ordered In0.8Al0.2P (space group #119) | HSE06 | theoretical E_g 1.78 eV [experimental value: In0.8Al0.2P (P63mc): band gap = 1.8 eV (nanostructure, 300 K, broad cathodoluminescence peak assigned to the shell)]
ordered GaSe0.75S0.25 (space group #186), +1.2% biaxial strain parallel to (0001) | DD-r2SCANH | theoretical E_g 2.04 eV
CsBiTe2 (space group R3m) | HSE06 | theoretical E_g 1.54 eV
Hf2Mo (space group C2/m) | vdW-DF-cx | theoretical E_g 0.00 eV
RbLiZnO2 (space group #119) | LDA | theoretical E_g 2.08 eV
zinc-blende ZnSe (space group F-43m) | HSE12s | theoretical E_g 2.63 eV [experimental value: band gap = 2.58 eV (298 K)]
Na2TiTeO6 (space group R3), -0.8% biaxial strain in the (0001) plane | GLLB-SC | theoretical E_g 5.21 eV
Na4Be4AsP3 (space group Imm2) | SOGGA11 | theoretical E_g 1.20 eV